Computed values

SevenNet-0 (machine-learned potential) gives Hf2O8TiV (space group Cm) a mean atomic volume of 13.5 Å³/atom. MACE-MPA-0+D3(BJ) (machine-learned potential) predicts that S4Se2W3 (space group Cm) has a mean atomic volume of 18.8 Å³/atom. PBEsol predicts that scandium orthoniobate (space group Cmmm) has a mean atomic volume of 11.8 Å³/atom. PBE predicts that Al4As3N (space group I-42m) has a mean atomic volume of 19.4 Å³/atom. r²SCAN+D3(BJ) gives anatase-type iridium(IV) oxide a mean atomic volume of 12.0 Å³/atom. When IrO2 (P42/mnm) is measured, the volume is 10.68 Å³/atom (diffraction). SevenNet-l3i5 (machine-learned potential) gives LiGaO2 (space group P41212) a mean atomic volume of 11.7 Å³/atom. In the lab, LiGaO2 (Pna21) shows a volume of 10.75 Å³/atom (diffraction). PBEsol predicts that Nb2W3 (space group Fmmm) has a mean atomic volume of 16.3 Å³/atom. PBE gives LiSc (space group P4/mmm) a mean atomic volume of 22.3 Å³/atom. SCAN predicts that KO3RbSn2 (space group R-3m) has a mean atomic volume of 22.1 Å³/atom. rev-vdW-DF2 gives NbW2Mo3S6Se6 (space group P-62m) a mean atomic volume of 19.3 Å³/atom. PET-OMAD-S (machine-learned potential) gives GeSeSn2Te2 (space group P3m1) a mean atomic volume of 27.8 Å³/atom. r2SCAN gives BaCdOSe (space group Pm) a mean atomic volume of 24.1 Å³/atom. PBE gives AlAsGaN (space group P3m1) a mean atomic volume of 17.1 Å³/atom. rVV10 gives Ge2PbS4Sn (space group Pm) a mean atomic volume of 24.2 Å³/atom. SevenNet-l3i5 (machine-learned potential) gives GeO8SiSn2 (space group Immm) a mean atomic volume of 10.6 Å³/atom. r2SCAN gives Al2AsIn2P2Sb (space group Pm) a mean atomic volume of 25.7 Å³/atom. PET-MAD-S 1.6 (machine-learned potential) predicts that CN2Nb3 (space group Amm2) has a mean atomic volume of 11.8 Å³/atom. PBEsol gives RhCo (space group P-6m2) a mean atomic volume of 12.3 Å³/atom. PBE gives NbAs (space group Cc) a mean atomic volume of 17.7 Å³/atom. Experimentally, NbAs (I41md) has a volume of 17.39 Å³/atom (diffraction). PBE gives La4O8PbSr (space group Amm2) a mean atomic volume of 18.0 Å³/atom. MACE-MPA-0 (machine-learned potential) gives EuLuHgCd (space group I-4m2) a mean atomic volume of 27.1 Å³/atom. PBEsol predicts that bismuth oxyselenide (space group I4/mmm) has a mean atomic volume of 18.2 Å³/atom. Measurements on it find a volume of 18.49 Å³/atom (diffraction). r²SCAN+D3(BJ)-ATM predicts that Y2ScInN4 (space group C2/m) has a mean atomic volume of 13.2 Å³/atom. PBEsol predicts that Pb2SbAs3O12 (space group P312) has a mean atomic volume of 13.2 Å³/atom.